Computed values

Cs<sub>2</sub>ZrI<sub>6</sub> (Fm-3m)
functional: DFT-r2SCAN
V/N: 45.9 Å^3/atom

elpasolite Cs<sub>2</sub>NaYCl<sub>6</sub>
functional: PET-OMAD-S+D3(BJ) (machine-learned potential)
V/N: 28.8 Å^3/atom
measured: volume = 30.97 Å³/atom (diffraction)

CdBe<sub>3</sub>Se<sub>2</sub>Te<sub>2</sub> (Pm)
functional: PET-OMAD-S (machine-learned potential)
V/N: 22.2 Å^3/atom

HfNbSi<sub>4</sub> (F222)
functional: RPBE
V/N: 15.6 Å^3/atom